Calculated properties

HSE06@PBE run on Sn₂S₃Se (space group Cm), -1.5% (100) biaxial strain finished: calculated direct band gap = 1.826 eV
HSE06 run on Ge₂STe (space group Pm), +1.6% (001) biaxial strain, out-of-plane dimension fixed finished: calculated direct band gap = 0.583 eV
HSE06 run on Hf₂SSe₃ (space group P3m1), -1% (0001) biaxial strain finished: calculated direct band gap = 1.969 eV; vs experimental value: unstrained Hf2SSe3 (alloy, P-3m1): band gap = 1.35 eV (300 K, optical absorption edge)
r2SCAN run on Pt₂TiS₂Se₄, atomically thin sheet, uniaxial strain of +2% parallel to the shortest primitive vector, no Poisson relaxation finished: calculated direct band gap = 1.068 eV
PBE+D3(BJ) run on HfZrCl8 (space group P-1), -3.6% biaxial strain in the (100) plane finished: calculated direct band gap = 3.483 eV
revPBE run on MgNa₂GeO₄ (space group Pmm2) (remark: doubtful: the gap is so narrow that the bands may be crossed or inverted) finished: calculated direct band gap = 0.082 eV
HSE06@PBE run on WSeTe, atomically thin sheet, uniaxial Δa/a0 = +1.5%, with a the shortest lattice vector finished: calculated direct band gap = 1.891 eV
PBE+D2 run on chloromagnesite (MgCl₂), +2.4% (0001) biaxial strain finished: calculated direct band gap = 5.248 eV; vs experimental value: unstrained MgCl2 (R-3m): band gap = 7.5 eV (estimated from Cl K X-ray emission and absorption spectra)